At the DFT-LDA level, Cu2O [Pn-3m] shows a bulk modulus of 149 GPa. In the lab, Cu2O (Pn-3m) shows a bulk modulus of 112 GPa (cuprite, simple cubic, quoted earlier experiment). According to rigid-ion Morse (force field), CoNiTi2O6 [R3, no. 146] has a bulk modulus of 166 GPa. At the PET-MAD-S 1.6 (machine-learned potential) level, ordered Sn0.5Ge0.5S [R-3m, no. 166] shows a bulk modulus of 56 GPa. According to MACE-MPA-0 (machine-learned potential), AuLiGa [F-43m, no. 216] has a bulk modulus of 47 GPa.